According to optB88-vdW, RhSb₃ (rhodium triantimonide) (#204) has an average volume per atom of 26.8 Å^3/atom. In experiments on RhSb3 (Im-3), the volume is 24.59 Å³/atom (diffraction).

According to PBE+U, KNa₇Co₂O₆ (#12) has an average volume per atom of 16.0 Å^3/atom.

According to DFT-PBEsol, L12 ScPd3 (Pm-3m) has an average volume per atom of 15.3 Å^3/atom. Experiment gives it a volume of 15.79 Å³/atom (diffraction).

According to PET-OMAD-S (machine-learned potential), InNbC₂ (#186) has an average volume per atom of 15.1 Å^3/atom.

According to rigid-ion Morse (force field), TiSi₃O₈ (#65) has an average volume per atom of 8.9 Å^3/atom.

At the PBE+U level, Mn₂Ni₃O₈ (#12) shows an average volume per atom of 10.2 Å^3/atom.

According to PET-OMat-S (machine-learned potential), Sn3Ge5 (P3m1) (+0.5% biaxial strain in the (0001) plane) has an average volume per atom of 28.8 Å^3/atom.

At the RPBE level, BiSn (#225) (uniaxial [110] strain of +1%) shows an average volume per atom of 33.3 Å^3/atom.

According to MACE-MPA-0 (machine-learned potential), Cd₃SeTe₂ (#21) has an average volume per atom of 30.3 Å^3/atom.

According to SevenNet-0+D3(BJ) (machine-learned potential), Bi₂Te₂Se (#166) (-4.5% isotropic strain within the (0001) plane) has an average volume per atom of 30.5 Å^3/atom.

According to DFT-PBEsol, Se (selenium) (#55) has an average volume per atom of 22.2 Å^3/atom. As measured, Se (P21/c) has a volume of 30.13 Å³/atom (diffraction).

According to PET-OMAD-S (machine-learned potential), TiVMoN₃ (#156) (under 3 GPa) has an average volume per atom of 9.1 Å^3/atom.